First-principles data

intermetallic ZnCu2 (I4/mmm); DFT-PBE; density: 8.356 g/cm^3; mean NN distance: 2.547 Å; a-axis length: 3.028 Å; length of lattice vector c: 8.346 Å; average Zn-site bond length (14 nearest neighbors): 2.723 Å
cubic strontium titanium oxide, +1% biaxial strain in the (001) plane; DFT-PBE (remark: without LO-TO splitting); highest optical phonon frequency at Γ: 509 cm⁻¹ [experiment: unstrained SrTiO3 (cubic perovskite, Pm-3m): highest zone-centre phonon = 546.1 cm⁻¹ (single crystal, 300 K, FTIR reflectivity)]